First-principles data

According to PBEsol, the Nb2Se3(010) surface [P21/m] (5.2 Å thick film) (remark: doubtful: it includes the strain energy of another functional's geometry) has a surface energy σ of 0.89 J/m^2. According to PBE, the strontium pernitride(100) surface [I4/mmm] (13.5 Å thick film) has a density of electronic states g(E) within roughly 0.2 eV on either side of the Fermi level of 0.622 states/eV per atom. At the WC level, substitutional Ti on the Hf site in NbTaHfC3 [P-3m1] (on 1 of 6 sublattice sites) shows a density of electronic states g(E) within roughly 0.4 eV on either side of the Fermi level of 0.282 states/eV per atom. According to PBE, ordered PbS0.2Se0.8 [Immm] (remark: doubtful) has an electron band mass of 0.13 m0. At the PBE level, the (110) surface of IrCoAl2 [Fm-3m] (8.3 Å film) (remark: doubtful: it includes the strain energy of another functional's geometry) shows a surface energy σ of 1.94 J/m^2. At the PBE level, substitutional C on the N site in cubic scandium(III) nitride (on 1 of 16 sublattice sites) shows a cell parameter a of 4.529 Å, a mean dopant–neighbour distance over the 6 closest atoms of 2.278 Å and a relative variation of the volume per atom of 0.730 %. According to PBE, the (11-20) surface of ScZnInO4 [R3m] (8.6 Å film) has an ionization potential of 5.39 eV. Experimentally, ZnTe (F-43m) has a volume of 28.22 Å³/atom (diffraction). At the PBE+D3(BJ) level, zinc telluride shows an average volume per atom of 28.2 A^3/atom. Experimentally, Si0.5Ge0.5 (alloy, amorphous) has an optical gap of 1.45 eV (film, hydrogenated a-Si,Ge:H, about 50 at.% Ge, glow discharge, Tauc plot). According to HSE06@PBE, SiGe [Pmm2] has a theoretical widest band gap in the vicinity of the Fermi level of 0.975 eV and a theoretical E_gap (HOMO-LUMO) of 0.975 eV. According to RPBE+D3, the SnSrP(100) surface [P4/nmm] (10.8 Å thick film) (remark: doubtful: it includes the strain energy of another functional's geometry) has a surface energy σ of 0.80 J/m^2. Measurements on Cu (Fm-3m) find a volume of 11.81 Å³/atom (diffraction). According to LDA, copper has an average volume per atom of 10.8 A^3/atom. According to PBE, half-Heusler niobium iron antimonide has an average volume per atom of 17.6 A^3/atom.